Cs2TaCl6 (Fm-3m): theory against experiment

Formation energy. Calculations give -2.045 eV/atom with r2SCAN+rVV10, -1.868 eV/atom with rev-vdW-DF2, -1.977 eV/atom with r²SCAN and -1.721 eV/atom with PBE. Experiment gives -1711 kJ/mol, or -1.97 eV/atom (formation enthalpy, single crystal, 298 K).

Lattice constant a. Calculations give 10.36 Å with r²SCAN and 10.59 Å with PBE. In the lab it is 10.329 Å (cubic K2PtCl6-type, 300 K, powder XRD) and 10.271 Å (200 K, diffraction).

Volume. Calculations give 30.97 Å³/atom with r²SCAN, 29.61 Å³/atom with PBEsol, 29.64 Å³/atom with rev-vdW-DF2, 33.75 Å³/atom with SevenNet-l3i5 (machine-learned potential), 36.5 Å³/atom with RPBE, 33.27 Å³/atom with PBE, 29.63 Å³/atom with r2SCAN+rVV10 and 33.44 Å³/atom with PET-OMat-S (machine-learned potential). Experiment gives 30.10 Å³/atom (200 K, diffraction).